DFT results

## monoclinic HgAg2SiS3Se (Cm, no. 8), Fe_Si, on 1 of 4 sublattice sites
hybrid DFT (HSE06) results
computed largest energy gap near the Fermi level: 1.064 eV
computed energy of the lowest unoccupied state relative to the highest occupied state: 0.000 eV
cell spin magnetic moment: 4.004 μB
maximum spin magnetic moment on a single atom: 3.750 μB

## tetragonal ZnCd3Te4 (P-4m2, no. 115), Au_Cd (site 1 of 2), on 1 of 12 sublattice sites
hybrid DFT (HSE06) results
computed largest energy gap near the Fermi level: 1.299 eV
computed energy of the lowest unoccupied state relative to the highest occupied state: 0.000 eV

## tetragonal AgNa2PO4 (I-42m, no. 121), Na_Ag^0, supercell of 32 atoms
DFT (LDA) results
computed largest energy gap near the Fermi level: 1.658 eV
computed energy of the lowest unoccupied state relative to the highest occupied state: 1.658 eV

## MgZnO2 (Cmmm), N substituting for O (site 3 of 4), 1 in 12
DSH results
remark: doubtful: a hybrid seldom loses a moment, so this one has probably kept a false state from its start
computed largest energy gap near the Fermi level: 3.474 eV
computed energy of the lowest unoccupied state relative to the highest occupied state: 0.000 eV
cell spin magnetic moment: 0.000 μB
maximum spin magnetic moment on a single atom: 0.000 μB
experimental value: Mg0.5Zn0.5O (alloy): band gap = 4.5 eV (film, metastable solid solution)

## triclinic Al2Cs2As2O9 (P-1, no. 2), Ge_As, on 1 of 4 sublattice sites
HSE03 results
computed largest energy gap near the Fermi level: 3.224 eV
computed energy of the lowest unoccupied state relative to the highest occupied state: 2.303 eV
cell spin magnetic moment: 1 μB
maximum spin magnetic moment on a single atom: 0.792 μB

## Ga7AlP6As2 (Cmm2)
hybrid DFT (HSE06) results
computed largest energy gap near the Fermi level: 2.086 eV
computed energy of the lowest unoccupied state relative to the highest occupied state: 2.086 eV

## tetragonal SnSr2O4 (P42/ncm, no. 138), Zn_Sn, on 1 of 4 sublattice sites
SCAN0 results
computed largest energy gap near the Fermi level: 2.611 eV
computed energy of the lowest unoccupied state relative to the highest occupied state: 0.000 eV
cell spin magnetic moment: 1.999 μB
maximum spin magnetic moment on a single atom: 0.550 μB
experimental value: undoped SnSr2O4 (Cmce): optical gap = 4.6 eV (roughly, at an unstated temperature, by optical absorption)

## trigonal SnSrTeO6 (P312, no. 149)
DFT (r2SCAN) results
computed largest energy gap near the Fermi level: 3.482 eV
computed energy of the lowest unoccupied state relative to the highest occupied state: 3.482 eV